Cu5O2(SeO3)2Cl2 (P21/c): calculated and measured properties

### Volume
| source | value | notes |
|---|---|---|
| r2SCAN+U | 13.68 Å³/atom | calculated |
| r²SCAN | 13.65 Å³/atom | calculated |
| expt. | 13.49 Å³/atom | diffraction |
| expt. | 14.04 Å³/atom | diffraction |